Computed values

Formula & Space group & System & Functional & Electron work function [eV] & experiment \\
\hline
AgAu & R$\bar{3}$m & (11$\bar{2}$0) surface, film 4.4 angstroms in thickness & GGA-PBE & 4.8 & - \\
Ta & Im$\bar{3}$m & (110) surface, film 7.0 angstroms in thickness & r2SCAN meta-GGA & 4.9 & work function = 4.8 eV (bcc, (110) face) \\
ZrTiSi2 & Pmn21 & (100) surface, 7.5 Å film & GGA-PBE & 3.7 & - \\
NiPtCo & I4mm & (110) surface, film 7.4 angstroms in thickness & GGA-PBEsol & 5.2 & - \\
Al$_{6}$MoTi & C2/m & (010) surface, film 9.5 angstroms in thickness & r2SCAN+D3(BJ)-ATM & 4.4 & - \\
rhombohedral ScCuO$_{2}$ & - & (10$\bar{1}$0) surface, film 4.6 angstroms in thickness & GGA-PBEsol & 4.4 & - \\
Zr4CN3 & C2/m & (010) surface, 8.1 Å film & GGA-PBE & 2.5 & - \\
TaNbC2 & C2/m & (010) surface, 6.3 Å film & GGA-PBE & 4.1 & - \\